Calculated properties

AgTeS$_{2}$ in Pmn2$_{1}$
functional: r²SCAN+rVV10
volume: 24 Å³/atom

Ru$_{2}$Rh$_{3}$ in C2/m
functional: r²SCAN
volume: 14 Å³/atom

V$_{2}$Ni$_{3}$Ru in Cmmm
functional: r²SCAN
volume: 12 Å³/atom

Y$_{5}$IrZn$_{4}$ in P4/mmm
functional: r²SCAN
volume: 22 Å³/atom

Ni$_{3}$Ge in Pmmn
functional: r²SCAN
volume: 11 Å³/atom

Ca$_{6}$N$_{3}$I$_{2}$Cl in P$\bar{3}$m1
functional: r²SCAN
volume: 21 Å³/atom

Sc$_{2}$Pd$_{6}$B in Fm$\bar{3}$m
functional: r²SCAN
volume: 15 Å³/atom

Ce2Si7 in Cmmm
functional: r²SCAN
volume: 17 Å³/atom

Hf$_{3}$VRu$_{2}$ in P4/mmm
functional: r²SCAN
volume: 17 Å³/atom

Mg$_{4}$AgAu$_{3}$ in R$\bar{3}$m
functional: r²SCAN
volume: 18 Å³/atom

C4H7NO5 in P212121
functional: r²SCAN+rVV10
volume: 8 Å³/atom
experiment: volume 8.44 Å³/atom (293 K, diffraction)

NiPt$_{3}$Zn in C2/m
functional: r²SCAN
volume: 14 Å³/atom